Calculated properties

Calculations on Pt3 Si2 in P-3m1, no. 164 with r²SCAN yield an energy of formation of -0.54 eV per atom.
Calculations on S4 Se4 Ta1 V3 in P3m1, no. 156 with r2SCAN+D3(BJ) (remark: doubtful) yield an energy of formation of -0.96 eV per atom.
Calculations on B1 P1 in P63/mmc, no. 194 with r²SCAN yield an energy of formation of 0.86 eV per atom. As measured, B1 P1 (F-43m) has a formation enthalpy of -115.5 kJ/mol (298 K, fluorine combustion calorimetry).
With r²SCAN, we obtain for Cs1 F6 Ge1 Li1 in P312, no. 149 an energy of formation of -2.97 eV per atom.
Calculations on Au2 Li1 Sn1 in Fm-3m, no. 225 with r²SCAN yield an energy of formation of -0.35 eV per atom.
With r2SCAN+D3(BJ), we obtain for Au1 Ga1 S1 Se1 in C2, no. 5 an energy of formation of -0.44 eV per atom.
With r2SCAN+D4, we obtain for Al2 Au2 S3 Se1 in C2, no. 5 (remark: doubtful: it includes the strain energy of another functional's geometry) an energy of formation of -0.72 eV per atom.
Calculations on Te1 Zn1 in P63mc, no. 186 with LAK (remark: doubtful: it includes the strain energy of another functional's geometry) yield an energy of formation of -0.60 eV per atom. Experiment gives Te1 Zn1 (F-43m) a formation enthalpy of -119 kJ/mol, or -0.618 eV per atom (at 298 K).